Measurements on InP (F-43m) find a volume of 25.27 Å³/atom (diffraction). rock-salt InP (Fm-3m) was studied in PBEsol, where its atomic volume equals 20.3 A^3/atom.
ScAuO$_2$ (P6$_3$/mmc, No. 194) was studied in HSE06, where its calculated band gap equals 3.01 eV.
In the lab, TiRu (Pm-3m) shows a volume of 14.42 Å³/atom (diffraction). B2 TiRu (Pm-3m) was studied in PBE, where its atomic volume equals 14.7 A^3/atom.
ordered InP$_{0.75}$Sb$_{0.25}$ (P$\bar{4}$3m, No. 215) was studied in PET-OMAD-S (machine-learned potential), where its E$_f$ equals -0.13 eV atom⁻¹.
rock-salt strontium selenide was studied in PBEsol, where its effective mass of electrons equals 0.37 mₑ.
Within PBEsol, CaPb3 (Pm-3m) (on the lattice of LaPb3) is found to have a nearest-neighbor distance averaged over all atoms of 3.451 Å and an average Ca-site bond length (12 nearest neighbors) of 3.451 Å.
Within PET-OMAD-S (machine-learned potential), K2S (Fm-3m) is found to have a compression modulus of 19 GPa.
vanadium dihydride (Fm$\bar{3}$m, No. 225) (on the lattice of NbH2) was studied in r²SCAN, where its magnetic moment equals 0.64 μ_B/atom.
Within PBEsol, PtCuAl (P3m1, No. 156) is found to have a cell parameter a of 2.809 Å, a lattice parameter c of 6.076 Å, a D$_{calc}$ of 11.43 g cm⁻³ and a nearest-neighbor distance averaged over all atoms of 2.543 Å.
In experiments on Cu2O (cuprite, Pn-3m) at ambient pressure, the hole mass is 0.58 m_e. cuprite (copper(I) oxide) (at 4 GPa) was studied in TPSS, where its direction-averaged hole mass m$_h$ (harmonic mean) equals 0.370 mₑ.
In experiments on Ag (P63/mmc), a = 2.93, c = 4.79 Å (diffraction). In experiments on Ag (Fm-3m), the density is 10.51 g/cm³ (hammered). Within PBEsol, hcp elemental silver is found to have a D$_{calc}$ of 10.76 g cm⁻³, a nearest-neighbor distance averaged over all atoms of 2.852 Å, a cell parameter a of 2.852 Å, a lattice parameter c of 4.726 Å and an average Ag-site bond length (12 nearest neighbors) of 2.866 Å.
In experiments on unstrained ZnTe (zinc blende, F-43m), the band gap is 2.25 eV. zinc-blende ZnTe (-1.5% biaxial strain in the (001) plane) was studied in GW (G0W0 from PBE), where its calculated E$_g$ (direct) equals 2.304 eV.
B$_2$PSb (R3m, No. 160) was studied in PBEsol on HSE06 bands + SOC, where its isotropically averaged electron mobility μ$_e$ at 300 K equals 569.6 cm²/Vs, its in-plane (basal) electron mobility at 300 K equals 554.1 cm²/Vs, its c-axis electron mobility at 300 K equals 600.5 cm²/Vs, its electron mobility μ$_e$ in the loading direction at T = 300 K equals 600.5 cm²/Vs and its average μ$_e$ perpendicular to the stress direction at T = 300 K equals 554.1 cm²/Vs.
In the lab, YTaO4 (P2/c) shows an optical gap of 5.1 eV (at an unstated temperature, from absorption and luminescence, on a powder). M'-yttrium tantalate was studied in HSE06@PBE, where its calculated band gap equals 5.93 eV.
Within PBE, CsCl-type ruthenium aluminide (-2.25% biaxial strain in the (111) plane) is found to have a near-Fermi-level density of states (DOS, window half-width ≈ 0.2 eV) of 0.777 states/eV per atom, a mean Fermi velocity ⟨v$_F$⟩ of 5.596 10⁵ m/s, a polarization-averaged intraband plasma energy of 7.865 eV, an intraband plasma energy for polarisation parallel to the basal plane of 7.938 eV, an intraband plasma frequency ω$_p$ (E ∥ c) of 7.716 eV and a direction-averaged resistivity scaling figure of merit (ρ$_{0λ}$) of 5.546 10⁻¹⁶ Ω m².
Within LDA+U, ordered Mg$_{0.5}$Zn$_{0.5}$Te (P6$_3$mc, No. 186) is found to have an effective mass of electrons of 0.11 mₑ.